Simulation summary

With WC, we obtain for Mg (Im-3m) a theoretical band gap Eg of 0.00 eV. In experiments on Mg (P63/mmc), the band gap is 0 eV (a metal, no gap). Calculations on Ga2PN (P-4m2) with PBE+D3(BJ) yield a theoretical band gap Eg of 0.49 eV. With r2SCANh, we obtain for Mo4S3Se3Te2 (P3m1) a theoretical band gap Eg of 0.79 eV. With PW91, we obtain for In2SeS (P-3m1) a theoretical band gap Eg of 0.53 eV. With optB88-vdW, we obtain for NiCo4Si10 (C2/m) (uniaxial [001] strain of +0.8%) a theoretical band gap Eg of 0.00 eV. Calculations on a 2D form of SnMgS2 (+4% uniaxial strain along the shortest lattice vector) with HSE06@PBE yield a theoretical band gap Eg of 2.15 eV. With DFT (PBEsol), we obtain for wurtzite InAs (P63mc) (-3% biaxial strain in the (0001) plane, other dimensions held) a theoretical band gap Eg of 0.00 eV. As measured, InAs (wurtzite, P63mc) has a band gap of 0.44 eV (nanostructure, 300 K, polarized photocurrent spectroscopy). Calculations on Ga3AlSc2As6 (Cm) (under an applied pressure of 1.5 GPa) with hybrid DFT (HSE06) yield a theoretical band gap Eg of 0.00 eV. With GW (G0W0@PBE), we obtain for ordered MoS1.5Se0.5 (P21/m) a theoretical band gap Eg of 1.04 eV. In experiments on MoS1.5Se0.5 (alloy, P63/mmc), the optical gap is 1.79 eV (1 layer, photoluminescence). Calculations on Ba2CsAsCl2 (P-6m2) (uniaxial [11-20] strain of +2.25%) with vdW-DF-C09 yield a theoretical band gap Eg of 1.01 eV. Calculations on Ag2InAlO4 (P1) with HSEsol yield a theoretical band gap Eg of 1.98 eV. With DFT (PBEsol), we obtain for Sr4ZrTi3O12 (Pmmm) (+1% biaxial strain in the (010) plane) a theoretical band gap Eg of 1.96 eV.